Computed values

p-chloranil (C<sub>6</sub>Cl<sub>4</sub>O<sub>2</sub>), 3 GPa by HSE06+D3(BJ) (remark: without LO-TO splitting) -> highest zone-center phonon frequency 1786 cm⁻¹ [observed: C6Cl4O2 (P21/c) at ambient pressure: highest zone-centre phonon = 1690 cm⁻¹ (powder, FTIR absorption)]
Ni<sub>3</sub>PtPd<sub>3</sub>Mn (#115) by PET-OMat-S (machine-learned potential) (remark: without LO-TO splitting) -> highest zone-center phonon frequency 248 cm⁻¹
RhTlSe<sub>2</sub> (#166) by DFT (LDA) (remark: without LO-TO splitting) -> highest zone-center phonon frequency 231 cm⁻¹
Zn<sub>2</sub>OS (#59) by CHGNet 0.3.0 (machine-learned potential) (remark: without LO-TO splitting) -> highest zone-center phonon frequency 484 cm⁻¹
Co<sub>2</sub>UGe<sub>2</sub> (#139), ε<sub>biax</sub> = +2.4% in the (001) plane, all other strains zero by DFT-PBEsol (remark: without LO-TO splitting) -> highest zone-center phonon frequency 282 cm⁻¹
NbTaN<sub>2</sub> (#7) by PET-MAD-S 1.6 (machine-learned potential) (remark: without LO-TO splitting) -> highest zone-center phonon frequency 591 cm⁻¹
CuLaGe (#187), under biaxial strain of +1.5% in the (0001) plane by DFT (r2SCAN) (remark: without LO-TO splitting) -> highest zone-center phonon frequency 197 cm⁻¹
Cu<sub>2</sub>CdO<sub>3</sub> (#65) by MACE-MPA-0 (machine-learned potential) (remark: without LO-TO splitting) -> highest zone-center phonon frequency 522 cm⁻¹
CrNb<sub>2</sub>B<sub>6</sub> (#191) by MACE-MPA-0 (machine-learned potential) (remark: without LO-TO splitting) -> highest zone-center phonon frequency 947 cm⁻¹
V8CrMo (No. 12) by MACE-MPA-0 (machine-learned potential) (remark: without LO-TO splitting) -> highest zone-center phonon frequency 279 cm⁻¹
FeNi<sub>2</sub>Nb (#123) by SevenNet-0 (machine-learned potential) (remark: without LO-TO splitting) -> highest zone-center phonon frequency 239 cm⁻¹
BiK<sub>5</sub>O<sub>5</sub> (#12) by MACE-MPA-0 (machine-learned potential) (remark: without LO-TO splitting) -> highest zone-center phonon frequency 477 cm⁻¹
AuPbBi (F-43m) by MACE-MPA-0 (machine-learned potential) (remark: without LO-TO splitting) -> highest zone-center phonon frequency 78 cm⁻¹
C8H10 (Pbca) by r2SCAN+D3(BJ) (remark: without LO-TO splitting) -> highest zone-center phonon frequency 3430 cm⁻¹
SnPb<sub>7</sub>S<sub>8</sub> (#225) by SOGGA (remark: without LO-TO splitting) -> highest zone-center phonon frequency 238 cm⁻¹
NdRu2AsP (I4mm) by DFT-PBEsol (remark: doubtful: the cell isn't fully relaxed; without LO-TO splitting) -> highest zone-center phonon frequency 361 cm⁻¹
Y2AuMg (Fm-3m) by DFT-PBEsol (remark: without LO-TO splitting) -> highest zone-center phonon frequency 239 cm⁻¹
Hg<sub>2</sub>MgSTe<sub>2</sub> (#156) by DFT-PBEsol (remark: without LO-TO splitting) -> highest zone-center phonon frequency 244 cm⁻¹
VNbZnO<sub>6</sub> (#8) by DFT-PBEsol (remark: without LO-TO splitting) -> highest zone-center phonon frequency 919 cm⁻¹
In<sub>4</sub>Pt<sub>3</sub>IrSr<sub>2</sub> (#115) by DFT-PBEsol (remark: without LO-TO splitting) -> highest zone-center phonon frequency 198 cm⁻¹
Zn<sub>2</sub>Cu<sub>9</sub>Ge (#123) by DFT-PBEsol (remark: without LO-TO splitting) -> highest zone-center phonon frequency 241 cm⁻¹
Pb<sub>4</sub>MgSe<sub>5</sub> (#166) by MACE-MPA-0 (machine-learned potential) (remark: without LO-TO splitting) -> highest zone-center phonon frequency 231 cm⁻¹
Sc3CAs (Cmcm) by DFT-PBEsol (remark: without LO-TO splitting) -> highest zone-center phonon frequency 517 cm⁻¹
Au<sub>2</sub>PtMn (#123) by DFT (r2SCAN) (remark: not the ground state; without LO-TO splitting) -> highest zone-center phonon frequency 184 cm⁻¹
HfAg<sub>2</sub>SSe<sub>2</sub> (#12) by MACE-MPA-0 (machine-learned potential) (remark: without LO-TO splitting) -> highest zone-center phonon frequency 292 cm⁻¹
WTiRb<sub>2</sub>N<sub>4</sub> (#82) by DFT-PBEsol (remark: without LO-TO splitting) -> highest zone-center phonon frequency 1048 cm⁻¹
Tl<sub>4</sub>MgLi<sub>3</sub> (#115) by PET-OMAD-S (machine-learned potential) (remark: without LO-TO splitting) -> highest zone-center phonon frequency 282 cm⁻¹
C<sub>16</sub>H<sub>15</sub> (#2), 1 GPa by rVV10 (remark: doubtful: the cell isn't fully relaxed; without LO-TO splitting) -> highest zone-center phonon frequency 3112 cm⁻¹
GaIn<sub>3</sub>Ni<sub>4</sub>Ba<sub>2</sub> (#115) by PET-OMat-S (machine-learned potential) (remark: without LO-TO splitting) -> highest zone-center phonon frequency 191 cm⁻¹
SrPtTeO6 (P312) by SevenNet-l3i5 (machine-learned potential) (remark: without LO-TO splitting) -> highest zone-center phonon frequency 648 cm⁻¹
NiRu<sub>3</sub> (#44) by DFT-PBEsol (remark: without LO-TO splitting) -> highest zone-center phonon frequency 274 cm⁻¹
Ag<sub>3</sub>Ni<sub>4</sub>Ir (#156) by PET-OMat-S (machine-learned potential) (remark: without LO-TO splitting) -> highest zone-center phonon frequency 272 cm⁻¹